Computed values

A (100)-oriented surface of imiterite (Ag2HgS2) (#14) (film thickness 11.6 Å) was studied in DFT-HSE06, where its E_vac − E_CBM equals 4.47 eV. monoclinic Pd3Au2Al (#12) was studied in BLYP, where its electronic density of states near the Fermi level (within about 0.4 eV) equals 0.280 states/eV per atom. Cd3Zn2Te5 (Cm) was studied in DFT-HSE06, where its cell length a equals 15.01 Å, its lattice parameter b equals 4.511 Å, its length of lattice vector c equals 11.08 Å, its ρ equals 5.623 g/cc, its average distance from each atom to its closest neighbor equals 2.716 Å and its conventional-cell β equals 119.4 deg. Within DFT-PBEsol, a (110)-oriented orthorhombic Mg8Au3Sn2 surface (#65) (film thickness 7.6 Å) is found to have a vacuum work function of 3.74 eV. Within vdW-DF3-opt1, Ga4SiGeSe2 (I-4) is found to have a hole eff. mass (directional harmonic avg.) of 0.106 m_0. Within DFT-r2SCAN, a neutral titanium antisite on the vanadium site in rhombohedral Ti5VAlC3 (#160) (40-atom host supercell) (remark: doubtful) is found to have an electronic density of states near the Fermi level (within about 0.4 eV) of 0.480 states/eV per atom, a spin polarisation near the Fermi level of 10.54 %, a net spin magnetization integrated over the cell of 3.258 μ_B and a maximum spin magnetic moment on a single atom of 1.734 μ_B. A tungsten substitutional on tellurium in α-tellurium dioxide (1 in every 8 substituted) was studied in DFT-r2SCAN (remark: doubtful: differences from other cells or methods may come from unequal k-meshes, smearings or other settings), where its maximum spin magnetic moment on a single atom equals 0.999 μ_B. tetragonal CaMnAsH (#129) was studied in DFT-HSE06, where its total magnetic moment per atom equals 0.96 Bohr magnetons per atom. Within optB88-vdW, the (100) surface of CaY3Zr2N6 (C2/m) (21.3 Å film) is found to have a vacuum work function of 2.62 eV. Within DFT-r2SCAN, tetragonal Ni2AuZn (#123) is found to have a cell length a of 3.761 Å, a length of lattice vector c of 3.629 Å, a ρ of 12.29 g/cc, an average distance from each atom to its closest neighbor of 2.613 Å and an average nearest-neighbor distance around Ni (CN = 12) of 2.628 Å. a (101)-oriented tetragonal V4W3 surface (#139) (film thickness 9.1 Å) was studied in DFT-PBEsol, where its calculated bandgap equals 0.00 eV. Within DFT-HSE06, a (100)-oriented surface of orthorhombic calcium ferrate(IV) (film thickness 5.3 Å) is found to have an E_vac − E_CBM of 5.32 eV. Within DFT-HSE06, a lead substitutional on titanium in orthorhombic ordered Zr0.5Ti0.5TaSi4 (#25) (1 in every 4 substituted) is found to have an electronic density of states near the Fermi level (within about 0.4 eV) of 0.304 states/eV per atom. Within DFT-HSE06, the (100) surface of Si2GeSn (Ama2) (12.1 Å film, hydrogen-capped) is found to have a calculated lowest direct band-gap energy E_dir of 1.254 eV. BaCo2Ge2 (I4/mmm) was studied in DFT-PBEsol, where its volume equals 18.8 Å³ per atom. Within DFT-HSE06, a (110)-oriented cubic YScIrZn surface (#216) (film thickness 4.7 Å) is found to have a calculated bandgap of 0.00 eV. Within PBEsol+DMFT, a copper substitutional on hafnium in orthorhombic-II hafnium oxide (x_Cu = 12.5%) is found to have a maximum dynamically screened moment of a d shell in the paramagnetic state of 0.308 μ_B and a largest instantaneous d-shell magnetic moment of 0.912 μ_B. Within PET-MAD-S 1.6 (machine-learned potential), tetragonal MgScZr2 (#99) is found to have an elastic stiffness constant C44 of 45.70 GPa, a Hill-averaged Poisson ratio of 0.351, a polycrystalline longitudinal elastic wave velocity v_l of 4.313 km/s, a speed of sound (shear waves, polycrystal) of 2.066 km/s and a Debye temperature (elastic) of 241.2 K. A strontium substitutional on magnesium in wolframite-type magnesium tungstate (#13) (x_Sr = 25%) was studied in GW (G₀W₀@r2SCAN), where its calculated largest gap near E_F equals 5.480 eV and its calculated energy separation between the highest filled and lowest empty states equals 5.480 eV. In experiments on MgWO4 (P2/c), the optical gap is 4.17 eV (at an unstated temperature, by ultraviolet–visible spectroscopy, on a sample made by solid-state reaction). Within DFT-r2SCAN, triclinic SrMg2Sn4 (#2) is found to have a cell length a of 6.502 Å, a lattice parameter b of 6.927 Å and a length of lattice vector c of 9.152 Å. The (100) surface of CoGa2Al6 (Immm) (8.2 Å film) was studied in MACE-MPA-0 (machine-learned potential), where its surface energy γ equals 1.03 J/m2. Within DFT-r2SCAN, a neutral N interstitial in Rh4Cu5 (I4/mmm) (27-atom cell) is found to have a maximum change in position of a host atom of 0.115 Å. Within DFT-PBEsol, a neutral vacancy on the selenium sublattice (next to 4 Hg) in monoclinic Hg3Zn3S4Se2 (#8) (36-atom cell, chemical potentials of the pure elements) is found to have a formation enthalpy of 0.93 eV. Within DFT-HSE06, a (110)-oriented tetragonal VGeO4 surface (#109) (film thickness 8.9 Å) is found to have an average distance from each atom to its closest neighbor of 1.818 Å, a film thickness t from the outermost nuclear positions of 8.518 Å and a shortest interatomic distance of 1.757 Å. Within rev-vdW-DF2, In2AlGa3Te5Se (Cm) is found to have a volume of 31.5 Å³ per atom. A neutral Rb vacancy (12-fold site) in Rb3Mn2Br7 (I4/mmm) (24-atom cell) was studied in PBEsol+DMFT (remark: not the ground state), where its maximum dynamically screened moment of a d shell in the paramagnetic state equals 4.716 μ_B and its largest instantaneous d-shell magnetic moment equals 4.752 μ_B. Within DFT-PBEsol, TaMnIr2 (P4/mmm) is found to have an electronic density of states near the Fermi level (within about 0.4 eV) of 0.744 states/eV per atom, a spin polarisation near the Fermi level of -30.12 % and a maximum spin magnetic moment on a single atom of 2.053 μ_B. Neutral lithium at an interstitial site in orthorhombic Ba2MgP2 (#72) (30-atom cell, chemical potentials of the pure elements) was studied in DFT-HSE06 (remark: doubtful: it includes the strain energy of another functional's geometry), where its formation enthalpy equals 0.68 eV. trigonal SrAg2Te2 (#164) was studied in DFT (LDA), where its calculated lowest direct band-gap energy E_dir equals 0.685 eV. Within r2SCAN+SOC, a (100)-oriented tetragonal PtZn3 surface (#139) (film thickness 7.5 Å) (remark: doubtful: it includes the strain energy of another functional's geometry) is found to have a surface energy γ of 1.49 J/m2. Within r2SCAN+SOC, tetragonal Mg5PtZn4 (#123) (remark: doubtful) is found to have an electronic density of states near the Fermi level (within about 0.4 eV) of 0.252 states/eV per atom. Within DFT-PBEsol, a neutral vacancy on the iodine sublattice (site 4 of 4) in monoclinic TlAlI4 (#14) (24-atom host supercell) is found to have a calculated energy separation between the highest filled and lowest empty states of 0.798 eV.